compound, space group, system, measured, theory, remark, calculated E_g [eV]
FeS, #187, pressure: 6 GPa, FeS (P-62c): band gap 0.1 eV (p-type), PBEsol+DMFT, not the ground state, 0.00
TaIr3, Pmmn, -, -, HSE06, -, 0.00
La2Pd4Al3Si, P-4m2, +2.4% biaxial strain in the (100) plane, -, r²SCAN, -, 0.00
Hf3S4SeTe, #156, -, -, rev-vdW-DF2, -, 0.00
MnCo4Pd4, #139, with the lattice vectors of MnCo4Ni4, -, HSE06, -, 0.00
CaPb3, #221, "biaxial ε_∥ = -2%, (001) plane", "unstrained CaPb3 (L1_2, Pm-3m): band gap 0 eV (a metal, no gap)", GGA-PBEsol, -, 0.00
Pb7Se3Te4, #166, "R-3m ordering, 43% unlike pairs", -, vdW-DF-C09, -, 0.67
In3Ga2As2Sb3, #5, with the lattice vectors of In3Ga2P2Sb3, -, GGA-PBEsol, -, 0.00
C8H4N2Se2, #14, -, -, GW (G0W0 from r2SCAN), -, 4.87
TlAlPo2, #140, "biaxial ε_∥ = +4.5%, (001) plane", -, HSEsol, -, 0.37
CsCaSbCl6, #149, "biaxially strained by +1% in the (0001) plane, cell otherwise fixed", -, MGGAC, -, 4.18
ScTeCl, #59, -, -, HSE06+D3, -, 1.22
In6PAs5, #21, "biaxial ε_∥ = +3%, (100) plane", -, LDA, -, 0.00
Be2GeSiBi4, #82, -, -, GGA-PBEsol, -, 0.00
LaMnSiN, #129, -1.2% uniaxial strain parallel to [001], -, r²SCAN, -, 0.00
Pu2O2S, #164, +2.4% uniaxial strain parallel to [0001], -, HSE12s, -, 1.38
Co4Pd, #139, "biaxial ε_∥ = +1.5%, (100) plane", -, rev-vdW-DF2, -, 0.00
ZrSn2S4Se2, #8, +1.6% uniaxial strain parallel to [010], -, TASK, -, 1.35
Rh3NiAl6, Amm2, at 4 GPa, -, r2SCAN+rVV10, -, 0.00
C5H5BrNO4Re, #2, -, -, CAM-B3LYP, -, 7.22
WMo3Se8, #187, "biaxially strained by -3% in the (0001) plane, cell otherwise fixed", -, GW (G0W0 from r2SCAN), -, 1.35
α-Zn3P2, -, -, band gap 1.5 eV, revPBE0, -, 1.75
HfZrMo4O16, #6, "biaxially strained by +1.6% in the (001) plane, cell otherwise fixed", -, CAM-B3LYP, -, 8.05
CCl2F3I, #64, +1.2% uniaxial strain parallel to [001], -, HSE06+D3(BJ), -, 3.30
ScTaPd6, #38, -, -, GGA-PBEsol, -, 0.00
O, #92, pressure: 6 GPa, -, LC-ωPBE, doubtful, 8.47
TaNbN2, #44, "biaxial ε_∥ = -3%, (001) plane", -, GW (G0W0 from PBE), -, 0.48
Pu2Pt2Ga, #127, -, -, HISS, not the ground state, 0.00
C18H10Cl2, P-1, at 2 GPa, -, HISS, -, 1.75
rutile-type RuO2, -, "biaxial ε_∥ = -3%, (001) plane", "unstrained RuO2 (P42/mnm): band gap 0 eV (a metal, no gap)", GGA-PBEsol, -, 0.00
HfZr7C4As, #160, -, -, LDA, -, 0.00
hexagonal U3O8, -, P-62m before relaxation, "U3O8 (Amm2): band gap 1.89 eV (film, UV-vis spectroscopy)", PBEsol+SOC, doubtful, 0.00